With GFN1-xTB (tight binding), we obtain for GaAl₅As₆ in Pmm2 (at 0.5 GPa) a volume per atom of 21.9 Å^3/atom.
With r2SCAN, we obtain for Au₂InBi₂ in P6₃/mmc a volume per atom of 26.3 Å^3/atom.
Calculations on Mg₂GaSbN₄ in Pmc2₁ with HSE06 yield a volume per atom of 12.9 Å^3/atom.
Calculations on CoSbS in P2₁/c with r2SCAN yield a volume per atom of 17.0 Å^3/atom. In experiments on CoSbS (Pmn21), the volume is 17.15 Å³/atom (diffraction).
Calculations on TiRh4Al5 in P4/mmm (-1.5% biaxial strain in the (001) plane) with PBEsol yield a volume per atom of 13.5 Å^3/atom.
With r2SCAN, we obtain for MoCo₅Si₄ in P4/mmm (remark: doubtful) a volume per atom of 10.9 Å^3/atom.
Calculations on Cu3SbSe4 in I-42m with r2SCAN yield a volume per atom of 22.7 Å^3/atom. As measured, it has a volume of 22.59 Å³/atom (diffraction).
With PET-OMat-S (machine-learned potential), we obtain for Ta3RhCo4Ir4 in P2/m a volume per atom of 13.8 Å^3/atom.
Calculations on WNi4 in I4/m with MACE-MPA-0 (machine-learned potential) yield a volume per atom of 11.8 Å^3/atom. When it is measured, the volume is 11.67 Å³/atom (diffraction).
Calculations on PbSn₂S₃ in Immm with r2SCAN yield a volume per atom of 25.2 Å^3/atom.
With r2SCAN, we obtain for HfTi2SiO8 in Immm a volume per atom of 10.2 Å^3/atom.
Calculations on C₂N₂Te₂ in P2₁2₁2₁ (at 4 GPa) with r2SCAN+D3(BJ) yield a volume per atom of 19.6 Å^3/atom.
With MS-PBEl, we obtain for Ag₆GeSO₈ in I4₁/amd (-1% biaxial strain in the (001) plane) a volume per atom of 14.2 Å^3/atom. When unstrained Ag6GeSO8 (I41/amd) is measured, the volume is 14.42 Å³/atom (diffraction).
With PBEsol, we obtain for Mn₃Al₅ in Cmmm (+1.5% biaxial strain in the (001) plane) a volume per atom of 13.7 Å^3/atom.
With r2SCAN, we obtain for La₂Pt₃Cd₃ in Amm2 a volume per atom of 22.9 Å^3/atom.
Calculations on Pb₂Sn₃HgTe₆ in C2/m (-2.4% uniaxial strain along [010]) with PET-MAD-S 1.6 (machine-learned potential) yield a volume per atom of 32.6 Å^3/atom.
Calculations on Ti₂Si₅C₇ in R3m (-0.75% biaxial strain in the (0001) plane) with r2SCAN yield a volume per atom of 11.0 Å^3/atom.
Calculations on Fe3Si in Fm-3m (spins alternating (110) planes) with MS1 yield a volume per atom of 10.9 Å^3/atom. In the lab, Fe3Si (Fm-3m) shows a volume of 11.34 Å³/atom (diffraction).
Calculations on La2PtPd in Pmc21 with PET-OMat-S (machine-learned potential) yield a volume per atom of 25.5 Å^3/atom.
Calculations on Sn₂GePb in P6̄m2 with r2SCAN yield a volume per atom of 33.5 Å^3/atom.
Calculations on InGa₄P₂As₃ in Imm2 (-1% uniaxial strain along [010]) with GFN1-xTB (tight binding) yield a volume per atom of 23.5 Å^3/atom.
Calculations on Fe₂Co₂Pd₃ in R3m (+2.4% biaxial strain in the (0001) plane) with r2SCAN yield a volume per atom of 13.7 Å^3/atom.
Calculations on Sr₂GeO₂S₂ in C2/m with PBEsol yield a volume per atom of 18.1 Å^3/atom.
With HISS, we obtain for beta-NiAl a volume per atom of 11.6 Å^3/atom. Experiment gives it a volume of 11.96 Å³/atom (diffraction).